When GeS$_{2}$Sb$_{2}$Te$_{2}$ [R3m] is calculated with rev-vdW-DF2, the volume is 26.4 Å³ per atom.
Measurements on Nb (Im-3m) at ambient pressure find a volume of 18.07 Å³/atom (diffraction). We ran r²SCAN on niobium metal (under 4 GPa) and found that its volume is 17.6 Å³ per atom.
When ZrAg5Sn2 [Pmm2] is calculated with MACE-MPA-0 (machine-learned potential), the volume is 19.8 Å³ per atom.
We ran PW91 on AlCoMnTa [F$\bar{4}$3m] (under uniaxial strain of -0.75% in the [110] direction) and found that its volume is 13.1 Å³ per atom.
When F$_{3}$LiNi [Pm$\bar{3}$m] is calculated with MACE-MPA-0 (machine-learned potential), the volume is 12.5 Å³ per atom.
We ran PBEsol on C$_{5}$HfSi$_{4}$ [I$\bar{4}$] and found that its volume is 11.3 Å³ per atom.
We ran LDA on WZrSe4 [Pmn21] and found that its volume is 21.4 Å³ per atom.
When AsCKO [R3m] is calculated with SevenNet-0 (machine-learned potential), the volume is 29.0 Å³ per atom.
We ran r²SCAN on CMoNTi$_{3}$ [Imm2] (under uniaxial strain of -3% in the [010] direction) and found that its volume is 12.6 Å³ per atom.
In the lab, MgO (Fm-3m) shows a volume of 9.35 Å³/atom (300 K, diffraction). When MgO [P42/mnm] is calculated with rSCAN, the volume is 12.3 Å³ per atom.
We ran SevenNet-l3i5 (machine-learned potential) on Co$_{3}$Ni$_{5}$Si$_{8}$ [Pm] (under uniaxial strain of -1% in the [001] direction) and found that its volume is 12.0 Å³ per atom.
We ran LDA on Ba$_{2}$OS [R$\bar{3}$m] (+2% (0001) biaxial strain) and found that its volume is 25.6 Å³ per atom.
When MgO$_{5}$Zr$_{2}$ [Cmcm] (+1.5% (001) biaxial strain) is calculated with PBEsol, the volume is 13.6 Å³ per atom.
We ran SCAN on O$_{7}$Pr$_{2}$V$_{2}$ [Fd$\bar{3}$m] and found that its volume is 12.0 Å³ per atom.
In the lab, Cu (Fm-3m) shows a volume of 11.81 Å³/atom (diffraction). We ran LDA on copper and found that its volume is 11.1 Å³ per atom.
We ran PBEsol on B$_{2}$FeMn [I$\bar{4}$m2] and found that its volume is 7.9 Å³ per atom.
When Au2CuSn3 [P-3m1] (+1.5% uniaxial strain along [0001]) is calculated with r²SCAN, the volume is 21.6 Å³ per atom.
When TiTa [R-3m] is calculated with PBE, the volume is 18.1 Å³ per atom.
When AlNb$_{2}$TaW$_{4}$ [P4/mmm] (+3.6% (110) biaxial strain) is calculated with PBE, the volume is 17.3 Å³ per atom.
When tetragonal Bi2ScAlO6 (bismuth scandium aluminum oxide) [No. 123] (at a pressure of 10 GPa) is calculated with PET-OMat-S (machine-learned potential), the volume is 11.5 Å³ per atom.
Experiment gives ZnO (P63mc) a volume of 11.90 Å³/atom (298 K, diffraction). We ran r2SCAN+rVV10 on zinc(II) oxide [P4/nmm] and found that its volume is 13.1 Å³ per atom.
We ran PBE on Hg$_{3}$Pb$_{2}$S$_{8}$Zn$_{3}$ [P3m1] and found that its volume is 26.1 Å³ per atom.
We ran PBE on ordered Hf$_{0.5}$Zr$_{0.5}$N [P$\bar{6}$m2] (+1.6% (0001) biaxial strain) and found that its volume is 12.2 Å³ per atom.
We ran MACE-MPA-0 (machine-learned potential) on ordered Hf$_{0.25}$Zr$_{0.75}$Se$_{2}$ [P$\bar{4}$3m] and found that its volume is 24.3 Å³ per atom.
We ran MACE-MPA-0 (machine-learned potential) on ordered AlAs$_{0.5}$Sb$_{0.5}$ [P$\bar{4}$m2] and found that its volume is 26.4 Å³ per atom.
We ran PET-OMAD-S+D3(BJ) (machine-learned potential) on PtS$_{4}$Sn [P$\bar{3}$m1] (+2% (0001) biaxial strain) (remark: doubtful: it relaxed to a cell whose proportions differ from the given one's by over 8%) and found that its volume is 18.4 Å³ per atom.
We ran r²SCAN on Ge2Sb2SeTe4 [Cm] and found that its volume is 31.2 Å³ per atom.
In the lab, Ir (Fm-3m) shows a volume of 14.15 Å³/atom (diffraction). When fcc Ir [Fm-3m] is calculated with PBE, the volume is 14.5 Å³ per atom.
Experimentally, unstrained HgI2 (P42/nmc) has a volume of 39.46 Å³/atom (diffraction). We ran vdW-DF-cx on alpha-mercury(II) iodide [P4$_{2}$/nmc] (-1.2% (001) biaxial strain) (remark: doubtful: it relaxed to a cell whose proportions differ from the given one's by over 8%) and found that its volume is 37.1 Å³ per atom.
In the lab, Ir3Zr (Pm-3m) shows a volume of 15.33 Å³/atom (diffraction). When L12 Ir$_{3}$Zr is calculated with RPBE, the volume is 15.9 Å³ per atom.
Experiment gives MoB2 (P6/mmm) at ambient pressure a volume of 8.27 Å³/atom (diffraction). When MoB2 [P63/mmc] (at 8 GPa) is calculated with PET-MAD-S 1.6 (machine-learned potential), the volume is 8.9 Å³ per atom.
When ZrTi2 [P6/mmm] is calculated with SevenNet-0 (machine-learned potential), the volume is 19.4 Å³ per atom.